First-principles data

GGA-PBE predicts that TaNb2WB4 (space group R3m) has an enthalpy of formation of -0.5 eV per atom. AM05 gives thenardite (Na2SO4) (space group Fddd) (-1.5% biaxial strain in the (001) plane) a calculated smallest direct gap of 5.590 eV. AM05 predicts that Pt2NiPdGe2Si2 (space group Pm) has a N(E) within ~0.2 eV of EF of 0.292 states/eV per atom. r²SCAN gives FePt2 (space group I4/mmm) (on the lattice of FeNi2) (remark: doubtful) a softest optical mode frequency at q = 0 (negative if unstable) of 156.8 1/cm. GGA-PBEsol predicts that orthorhombic CaTiO3 (space group Pnma) has a longest Ca bond length in the first coordination shell of 2.655 Å. In experiments on RbAu (Pm-3m), the volume is 34.41 Å³/atom (293 K, diffraction). RPBE gives RbAu (space group Pm-3m) a volume per atom of 42 Å³ per atom. In experiments on Co (P63/mmc), the volume is 11.07 Å³/atom (diffraction). MEAM (force field) gives α-Co a volume per atom of 11 Å³ per atom. PET-MAD-S 1.6+D3(BJ) (machine-learned potential) predicts that NaBr2F (space group P4/mmm) (at 1 GPa) has a volume per atom of 22 Å³ per atom. EAM (force field) predicts that Ni2Pd (space group P-3m1) has a softest optical mode frequency at q = 0 (negative if unstable) of 83.97 1/cm. GGA-PBE predicts that TaIr (space group P4/mmm) (remark: without LO-TO splitting) has a top zone-centre optical mode of 171 1/cm. PBE+D3(BJ) gives As2ScB3N6 (space group P3m1) (at 8 GPa) a volume per atom of 10 Å³ per atom. PET-OMat-S (machine-learned potential) predicts that Fe3Pt4Ni5 (space group Amm2) has an enthalpy of formation of -0.2 eV per atom.